Q: What does MS1 give for the (100) surface of TiCrN in P4/nmm (4.4 Å film) (remark: doubtful: it includes the strain energy of another functional's geometry)?
A: The surface energy is 2.90 J/m2.

Task: estimate the PBEsol result for the (100) surface of Ti2In5 in P4/mbm (9.9 Å film).
Answer: density of states within about 0.2 eV of the Fermi level 0.972 states/eV per atom

Q: What does PET-OMAD-S (machine-learned potential) give for the (11-20) surface plane of SrYAu2Zn2 in P-3m1 (9.1 Å thick film)?
A: The surface energy is 0.98 J/m2.

Task: estimate the HSE06 result for the (10-10) surface plane of Ba2PdSn6 in P-3m1 (11.9 Å thick film) (remark: doubtful: it includes the strain energy of another functional's geometry).
Answer: surface energy 0.34 J/m2

Q: What does r2SCAN+rVV10 give for Zr5Pb3Sb in P63/mcm?
A: The density of states within about 0.4 eV of the Fermi level is 0.458 states/eV per atom.

Task: estimate the LDA result for a neutral nitrogen vacancy (site 4 of 5) in Ga8N7P in Cm (32 atoms per supercell, pure elements as reference) (remark: doubtful: it includes the strain energy of another functional's geometry).
Answer: defect formation energy 3.27 eV

Task: estimate the PBEsol result for ZnAl2SeTe3 in P1.
Answer: bulk modulus 36 GPa

Q: What does r2SCAN give for the (101) surface of HfO2 in P42/nmc (11.7 Å film)?
A: The electron affinity is 2.26 eV.
Experimentally, HfO2 (phase not stated) has an electron affinity of 2.7 eV.

Q: What does r2SCAN+SOC give for a cadmium dopant on a gallium site (11-fold site) in CoGa2 in P21/m (site fraction 1/24) (remark: doubtful: it includes the strain energy of another functional's geometry)?
A: The substitution energy is 0.90 eV.

Task: estimate the HSE06 result for a film with its surfaces parallel to the (0001) planes of MnPt2Ni9 (approximately 12 Å thick, {111} in cubic notation, with cobalt replacing the outermost nickel).
Answer: density of states within about 0.2 eV of the Fermi level 0.253 states/eV per atom, spin polarisation near the Fermi level -1.36 % and largest spin moment on one atom 3.869 μB

Task: estimate the r2SCAN+SOC result for a neutral interstitial carbon atom in Mg4YCu2 in R-3m (28-atom supercell).
Answer: density of states within about 0.4 eV of the Fermi level 0.358 states/eV per atom

Task: estimate the MVS result for Ir substituting for Co in FeCoSi in Pnma (12.5% Ir).
Answer: density of states within about 0.4 eV of the Fermi level 0.758 states/eV per atom, spin polarisation near the Fermi level -56.13 %, net spin moment of the cell 24.62 μB and largest spin moment on one atom 2.651 μB

Task: estimate the PBE0 result for Ir4Sb3AsS4 in R3 (remark: doubtful: it includes the strain energy of another functional's geometry).
Answer: energy of mixing from IrSbS and IrAsS in the P213 structure 25.03 meV/atom

Q: What does PBEsol give for the (1 1 0) surface plane of YScN2 in I41/amd (13.3 Å thick film)?
A: The electron affinity is 2.65 eV.

Task: estimate the HSE06 result for Cd2ZnSe3 in P3m1.
Answer: calculated smallest direct gap 1.577 eV
When Cd2ZnSe3 (alloy, P63mc) is measured, the band gap is 1.99 eV (295 K, photoluminescence).

Task: estimate the HSE06 result for Se substituting for P (8-fold site) in CsZn4P3 in P4/mmm (1 in 12) (remark: doubtful: it includes the strain energy of another functional's geometry).
Answer: substitution energy 0.08 eV